| Formula | Symmetry | System | Functional | Remark | Result | experimental value |
|---|---|---|---|---|---|---|
| FeCoPtNi | Pmmm | +0.75% uniaxial strain along [010] | RPBE | doubtful | avg. Fermi velocity v_F 3.846 10⁵ m/s | - |
| hexagonal LaIr3Si2 | P6/mmm | at 7.5 GPa | rev-vdW-DF2 | - | N(E) within ~0.2 eV of E_F 0.233 states/eV per atom | - |
| Mo5B6 | Cmmm | +1.5% biaxial strain in the (001) plane | MACE-MPA-0 (machine-learned potential) | - | mean atomic volume 10.1 Å3/atom | - |
| trigonal GaAl2 | P-3m1 | - | LDA | - | mean atomic volume 16.0 Å3/atom | - |
| Hf3S5Se | P3m1 | - | LDA | - | hole effective mass (harmonic mean over directions) 0.281 m₀ | - |
| trigonal Al3PAsSb | P3m1 | +1% uniaxial strain parallel to [11-20] | GW (G₀W₀@PBE) | - | theoretical band-gap energy 1.04 eV | - |
| hexagonal PaN | P63mc | - | MACE-MPA-0 (machine-learned potential) | - | Hill-averaged shear modulus G_H 32.44 GPa; polycrystalline Young's modulus (Hill) 88.25 GPa; E − E_rocksalt 558.8 meV atom⁻¹; Poisson's ratio (Voigt–Reuss–Hill average) 0.360; speed of sound (longitudinal, polycrystalline) 3.710 km s⁻¹; transverse elastic wave velocity in the polycrystal 1.735 km s⁻¹ | - |
| zinc-blende SiGe | - | at 4 GPa | GFN1-xTB (tight binding) | - | theoretical band-gap energy 0.24 eV | Si0.5Ge0.5 (alloy, amorphous): optical gap = 1.43 eV (film, hydrogenated a-Si,Ge:H, about 50 at.% Ge, magnetron sputtered, Tauc plot) |
| tetragonal YNbO4 | P-4m2 | - | revPBE | - | hole effective mass (harmonic mean over directions) 1.513 m₀ | - |
| K4AgAuBi2 | C2/m | -1% biaxial strain in the (100) plane | SevenNet-0 (machine-learned potential) | - | strain energy per atom 0.506 meV atom⁻¹; mean in-plane stress σ_∥ (positive = tensile) -0.229 GPa | - |
| rhombohedral Sn2CGe | R3m | - | rSCAN | - | N(E) within ~0.2 eV of E_F 0.166 states/eV per atom; avg. Fermi velocity v_F 4.553 10⁵ m/s | - |
| cubic MgAg2In | Fm-3m | - | r2SCAN | - | N(E) within ~0.2 eV of E_F 0.198 states/eV per atom; avg. Fermi velocity v_F 14.65 10⁵ m/s | - |
| orthorhombic Ba2FeNbO6 | Amm2 | under biaxial strain of -1.5% in the (001) plane | CHGNet 0.3.0 (machine-learned potential) | - | mean atomic volume 13.8 Å3/atom | - |
| tetragonal BaSrHf2O6 | P4/mmm | (001) plane strained biaxially by +3%, remaining dimensions unchanged | PET-OMat-S (machine-learned potential) | - | strain energy per atom 29.51 meV atom⁻¹; mean in-plane stress σ_∥ (positive = tensile) 10.02 GPa | - |
| monoclinic In2Y3Al3N8 | Pm | - | r2SCAN | doubtful: it includes the strain energy of another functional's geometry | formation energy from the elements -1.16 eV per atom | - |
| rhombohedral MgZnSn2O6 | R3 | constrained to the MgZnGe2O6 lattice | LDA | - | theoretical band-gap energy 2.86 eV | - |
| rhombohedral GaB4N5 | R3m | under biaxial strain of -1% in the (10-10) plane | r2SCAN | - | hole effective mass (harmonic mean over directions) 0.900 m₀; strain energy per atom 3.894 meV atom⁻¹; mean in-plane stress σ_∥ (positive = tensile) -8.598 GPa | - |
| rhombohedral Lu2GaAlO6 | R3 | - | PBE | - | elastic stiffness c33 170.6 GPa; elastic stiffness c44 72.64 GPa | - |
| rhombohedral CdHgZr2S6 | R32 | under biaxial strain of -0.8% in the (0001) plane | r2SCAN | - | theoretical band-gap energy 1.16 eV | - |
| rock-salt CsCl | - | under biaxial strain of -2% in the (001) plane | PBEsol+SOC | - | theoretical band-gap energy 4.88 eV | unstrained CsCl (Pm-3m): band gap = 8.3 eV |
| orthorhombic RuCuGa4 | Pmmm | under biaxial strain of -0.75% in the (001) plane | LDA | - | length of lattice vector a 3.117 Å; b 4.308 Å; lattice constant c 6.604 Å; mass per unit volume 8.306 g/cm^3; mean NN distance 2.523 Å; shortest Cu–neighbor distance in the first coordination shell 2.523 Å | - |
| rutile VO2 | - | - | MACE-MPA-0 (machine-learned potential) | - | mean atomic volume 10.3 Å3/atom | volume = 9.77 Å³/atom (diffraction) |
| monoclinic TaMo2ReS8 | P2/m | at 1.5 GPa | LDA | - | N(E) within ~0.4 eV of E_F 0.449 states/eV per atom | - |
| TlAsI4 | Cmmm | - | PBEsol | - | formation energy from the elements -0.45 eV per atom | - |